Computed values

Compound & Symmetry & Case & Functional & Cell volume per atom [Å3/atom] & observed \\
\hline
barium zinc oxide (BaZnO$_2$) & P3$_1$21, trigonal & -2% axial strain in the [1$\bar{1}$00] direction & DFT-r2SCAN & 17 & unstrained BaZnO2 (P3121): volume 16.84 Å³/atom (diffraction) \\
lithium tantalum telluride (LiTaTe$_2$) & P6$_3$/mmc, hexagonal & - & LAK & 24 & - \\
TiRuNiAl & F-43m & - & DFT-r2SCAN & 13 & - \\
In$_4$Al$_2$P$_3$As$_3$ & P3m1, trigonal & under 4 GPa pressure & DFT-PBEsol & 24 & - \\
hafnium nickel silicide (HfNi$_2$Si$_2$) & I4/mmm, tetragonal & - & SevenNet-0 (machine-learned potential) & 14 & - \\
Cu$_2$In$_2$Te$_3$S & C2, monoclinic & - & PET-OMat-S (machine-learned potential) & 29 & - \\
WVSi4 & P4/nmm & - & DFT-r2SCAN & 13 & - \\
cadmium phosphide (CdP$_2$) & P$\bar{3}$m1, trigonal & - & r²SCAN+rVV10 & 22 & CdP2 (Pna21): volume 23.07 Å³/atom (diffraction) \\
tantalum tungsten tin telluride (Ta$_2$WSnTe$_8$) & P3m1, trigonal & - & rVV10 & 29 & - \\
strontium palladium phosphide (SrPd$_2$P$_2$) & I4/mmm, tetragonal & - & DFT (LDA) & 17 & volume 17.48 Å³/atom (diffraction) \\
Ir-Rh-Zn-Sn compound IrRhZnSn & F$\bar{4}$3m, cubic & - & DFT-r2SCAN & 15 & - \\
calcium palladium telluride (CaPdTe) & P$\bar{6}$m2, hexagonal & - & PET-MAD-S 1.6 (machine-learned potential) & 25 & - \\